- rhombohedral MoS<sub>2</sub>: GFN1-xTB (tight binding) (remark: doubtful: it relaxed to a cell whose proportions differ from the given one's by over 8%) average volume per atom 17.8 Å³ per atom [lab value: volume 17.73 Å³/atom (diffraction)]
- LiFeP in P4/nmm, #129, -1.5% uniaxial strain along [001]: GGA-PBEsol average volume per atom 12.8 Å³ per atom
- TiSn2S3Se3 in P3m1: DFT-LDA average volume per atom 21.5 Å³ per atom
- fcc Fe in Fm-3m, #225: GGA-PBE (remark: not the ground state; doubtful: the run may have ended in a false, metastable or unconverged electronic or spin state) average volume per atom 10.6 Å³ per atom [lab value: volume 11.58 Å³/atom (diffraction)]
- AlSb: GGA-PBE average volume per atom 30.1 Å³ per atom [lab value: volume 28.86 Å³/atom (diffraction)]
- Hf<sub>4</sub>AlN<sub>3</sub> in P6<sub>3</sub>/mmc, #194: PET-OMat-S (machine-learned potential) average volume per atom 13.8 Å³ per atom
- Cs<sub>2</sub>FBr in Fm-3m, #225: SevenNet-l3i5 (machine-learned potential) average volume per atom 35.3 Å³ per atom
- La2Zn17 in R-3m, +1.5% uniaxial strain along [1-100]: PET-OMat-S (machine-learned potential) average volume per atom 17.1 Å³ per atom [lab value: unstrained La2Zn17 (R-3m): volume 16.89 Å³/atom (diffraction)]
- MoSi in P2<sub>1</sub>3, #198, +2.4% biaxial strain in the (110) plane: SevenNet-0 (machine-learned potential) average volume per atom 14.8 Å³ per atom
- GeSi<sub>5</sub>N<sub>8</sub> in Pm, #6, +0.8% uniaxial strain along [100]: GFN1-xTB (tight binding) average volume per atom 11.6 Å³ per atom
- Sb<sub>2</sub>O<sub>5</sub> in P2<sub>1</sub>/c, #14, -0.8% biaxial strain in the (100) plane: PET-MAD-S 1.6 (machine-learned potential) average volume per atom 11.4 Å³ per atom [lab value: unstrained Sb2O5 (C2/c): volume 11.37 Å³/atom (diffraction)]
- MgZnSe<sub>2</sub> in R3m, #160, -1.5% uniaxial strain along [0001]: PET-OMAD-S+D3(BJ) (machine-learned potential) average volume per atom 23.3 Å³ per atom
- InN in F-43m, #216: TPSS average volume per atom 16.0 Å³ per atom [lab value: InN (P63mc): volume 15.39 Å³/atom (diffraction)]
- CaSnTi<sub>2</sub>O<sub>6</sub> in Amm2, #38: MACE-MPA-0 (machine-learned potential) average volume per atom 13.5 Å³ per atom
- Ga<sub>2</sub>SeS in P3m1, #156, P3m1 order with 0% unlike pairs: PET-OMat-S+D3(BJ) (machine-learned potential) average volume per atom 22.9 Å³ per atom
- Li2CuGe in F-43m: PBE+D3 average volume per atom 12.7 Å³ per atom
- Zr<sub>2</sub>TiSnS<sub>8</sub> in P2/m, #10: PBE+D3(BJ) average volume per atom 21.1 Å³ per atom
- Cs2AuAsI6 in Fm-3m: GGA-PBEsol average volume per atom 38.2 Å³ per atom
- Ba<sub>2</sub>PbSnO<sub>6</sub> in P4/mmm, #123: MACE-MPA-0 (machine-learned potential) average volume per atom 15.6 Å³ per atom
- Ga3AlN4 in P3m1: GFN1-xTB (tight binding) average volume per atom 12.8 Å³ per atom
- La<sub>2</sub>RuAlO<sub>6</sub> in I4/m, #87: GGA-PBEsol average volume per atom 11.4 Å³ per atom
- SmPd2Ga2 in I4/mmm, -1% biaxial strain in the (110) plane: DFT-LDA average volume per atom 17.7 Å³ per atom [lab value: unstrained SmPd2Ga2 (I4/mmm): volume 18.52 Å³/atom (298 K, diffraction)]
- α-cristobalite SiO2 in P43212, +1% uniaxial strain along [110]: GGA-PBEsol average volume per atom 12.8 Å³ per atom [lab value: unstrained SiO2 (P41212): volume 14.36 Å³/atom (301 K, diffraction)]
- wurtzite ZnS: GGA-PBE average volume per atom 20.2 Å³ per atom [lab value: volume 19.81 Å³/atom (diffraction)]
- CaPd<sub>5</sub> in P6/mmm, #191: DFT-LDA average volume per atom 17.0 Å³ per atom [lab value: volume 16.15 Å³/atom (diffraction)]
- LaAgSb<sub>2</sub> in P4/nmm, #129: DFT-LDA average volume per atom 25.3 Å³ per atom
- AuCu7O4 in P2/m: GGA-PBEsol average volume per atom 13.2 Å³ per atom
- ScInAlN<sub>3</sub> in P3m1, #156, +1% biaxial strain in the (0001) plane: PET-OMAD-S (machine-learned potential) average volume per atom 10.8 Å³ per atom
- TaSi<sub>3</sub>C<sub>4</sub> in P3m1, #156, +0.8% uniaxial strain along [0001]: GFN1-xTB (tight binding) average volume per atom 12.0 Å³ per atom
- SnSi<sub>2</sub> in P3m1, #156: GFN1-xTB (tight binding) average volume per atom 25.2 Å³ per atom
- Zn3PAs in Pmm2: MACE-MPA-0 (machine-learned potential) average volume per atom 19.8 Å³ per atom
- Hg<sub>3</sub>Bi<sub>2</sub> in Pn-3m, #224: PET-MAD-S 1.6 (machine-learned potential) average volume per atom 34.4 Å³ per atom